Computed values

tetragonal rutile tin dioxide(110), slab thickness = 6.8 Å
functional: DFT (PBEsol)
surface formation energy: 1.03 J/m²

2H-tantalum disulfide, nanosheet, 2-layer
functional: PBE+D3(BJ)
cleavage energy: 0.59 J/m²

wurtzite cadmium sulfide, Br atom occupying a S lattice site, 1-in-18 replacement
functional: DFT (PBEsol)
length of lattice vector a: 4.149 Å
c-axis lattice parameter: 6.780 Å
average distance from the impurity site to the 4 nearest atoms: 2.843 Å
relative change in mean atomic volume: 2.305 %

monoclinic ordered W<sub>0.5</sub>Mo<sub>0.5</sub>Si<sub>2</sub> (P2<sub>1</sub>/m), neutral W-site vacancy, pure-element reservoirs, 24-atom supercell
functional: DFT (PBE)
remark: doubtful: it includes the strain energy of another functional's geometry
E<sub>form</sub>: 3.04 eV

Ga2Al3P2As3 (Cm), (010) surface, 7.9 Å film
functional: DFT (LDA)
electron affinity (EA): 4.31 eV

chalcopyrite zinc germanium arsenide, S atom occupying an As lattice site, 1-in-16 replacement
functional: DFT (PBE)
remark: doubtful
substitutional energy: 0.08 eV

rhombohedral InGaZnO<sub>4</sub> (IGZO) (R3m), (11-20) facet, slab thickness = 5.0 Å
functional: DFT (PBEsol)
electron affinity (EA): 4.92 eV

orthorhombic NiPtSi<sub>2</sub>(100) (Pmn2<sub>1</sub>), slab thickness = 7.0 Å
functional: PW91
calculated E<sub>g</sub>: 0.00 eV

rhombohedral GeSb<sub>2</sub>S<sub>4</sub> (R3m), neutral Ge-on-Sb antisite defect (site 2 of 2), pure-element reservoirs, 28-atom supercell
functional: DFT (LDA)
remark: doubtful: it includes the strain energy of another functional's geometry
E<sub>form</sub>: -0.07 eV

monoclinic C (carbon) (C2/m), neutral H interstitial, pure-element reservoirs, 36-atom supercell
functional: PET-OMat-S (machine-learned potential)
remark: doubtful: it includes the strain energy of another functional's geometry
E<sub>form</sub>: 3.22 eV

Pt2SSe2Te (P3m1)
functional: r2SCAN+D3(BJ)
density of states within about 0.4 eV of the Fermi energy: 0.215 states/eV per atom

monoclinic MoW<sub>2</sub>S<sub>5</sub>Se (Cm), nanosheet, 2-layer
functional: PBE+D3(BJ)
cleavage energy: 0.57 J/m²

antifluorite Rb2Se (Fm-3m)
functional: PBE+D3(BJ)
average volume per atom: 43.2 Å³ per atom
measured: volume = 42.97 Å³/atom (diffraction)

rhombohedral GaIn<sub>4</sub>As<sub>2</sub>Sb<sub>3</sub>(11-20) (R3m), slab thickness = 4.5 Å
functional: DFT (PBE)
⟨d<sub>NN</sub>⟩: 2.663 Å
slab thickness between the outermost nuclei: 3.178 Å
smallest interatomic separation: 2.449 Å

TaTi3Si4 (Pmmm), neutral Si vacancy (site 2 of 2), 32-atom cell, from the pure elements
functional: DFT (PBE)
E<sub>form</sub>: 2.00 eV

orthorhombic WSSe (Imm2), nanosheet, 1 ML
functional: PBE+D3(BJ)
ionization potential: 5.31 eV

paraelectric antimony sulfoiodide, Si atom occupying a Sb lattice site, 1-in-8 replacement
functional: r2SCAN+rVV10
remark: doubtful: it includes the strain energy of another functional's geometry
substitutional energy: 0.66 eV

trigonal Ti<sub>3</sub>Pb<sub>2</sub>BaO<sub>9</sub> (P3m1)
functional: HSE03
remark: doubtful: it includes the strain energy of another functional's geometry
ΔE<sub>mix</sub> vs. R3m BaTiO<sub>3</sub> and R3m PbTiO<sub>3</sub>: 3.390 meV atom⁻¹

rhombohedral ordered In<sub>1.5</sub>Ga<sub>0.5</sub>S<sub>3</sub> (R3)
functional: DFT (PBE)
average volume per atom: 21.8 Å³ per atom

Na2ZnGeO4 (C2/m), Ga substituting for Zn, 1 in 4
functional: DFT (PBE)
substitutional energy: 0.29 eV

rhombohedral CdSnP<sub>2</sub> (cadmium tin phosphide) (R3m), (11-20) facet, slab thickness = 6.2 Å
functional: DFT (PBEsol)
surface formation energy: 0.61 J/m²

trigonal PdTiGe (P31m), neutral Ge-site vacancy (next to 3 Pd and 6 Ti), supercell size: 27 atoms
functional: DFT (PBEsol)
density of states within about 0.4 eV of the Fermi energy: 0.697 states/eV per atom

monoclinic Ga<sub>4</sub>AsPSb<sub>2</sub> (Pm), neutral P-on-Ga antisite defect (site 1 of 4), pure-element reservoirs, 32-atom supercell
functional: r2SCAN+D4
remark: doubtful: it includes the strain energy of another functional's geometry
E<sub>form</sub>: 2.25 eV

trigonal ordered Si<sub>0.5</sub>Ge<sub>0.5</sub> (P3m1), neutral H interstitial, supercell of 32 atoms, under germanium-rich conditions
functional: DFT (PBEsol)
E<sub>form</sub>: 1.46 eV